First-principles data

compound, space group, system, functional, calculated bandgap [eV], observed
CaNi₃ZnAl, "P2/m, No. 10", -, AM05, 0.00, -
ZrPdSi, "P6̄2m, No. 189", -, DFT (r2SCAN), 0.00, -
Au₄CuGa, "Cmmm, No. 65", -, DFT-LDA, 0.00, -
YTiP₂, "R3̄m, No. 166", -, rMS-RPBEl, 0.00, -
SnGe12Si3, P3m1, -1.5% biaxial strain in the (0001) plane, DFT (r2SCAN), 0.00, -
L12 MnNi₃, -, "uniaxially strained by +2% along [001], zero transverse strain", HISS, 0.00, "unstrained MnNi3 (ordered fcc, Pm-3m): band gap = 0 eV (metallic, no gap)"
VMo, "Cmm2, No. 35", -, hybrid DFT (HSE06), 0.00, -
wurtsalt ZnZrN₂, -, "(0001) biaxial strain, ε∥ = +3%, ε⊥ = 0", hybrid DFT (HSE06), 3.18, -
ordered Ga₀.₇₅Al₀.₂₅N, "P4̄3m, No. 215", +0.8% (001) biaxial strain, DD-r2SCANH, 3.99, "Ga0.75Al0.25N (alloy, amorphous): optical gap = 4.1 eV (film, from transmission cutoff near 300 nm, UV-visible transmission)"
2H-WSe₂, -, uniaxial [112̄0] strain of +3%, HSE06+D3(BJ), 1.45, unstrained WSe2 (P63/mmc): band gap = 1.23 eV
In₂BNP₂, "Cm, No. 8", -, hybrid DFT (HSE06), 0.47, -
TaCuGeSi, "P4/nmm, No. 129", -, r2SCAN+SOC, 0.00, -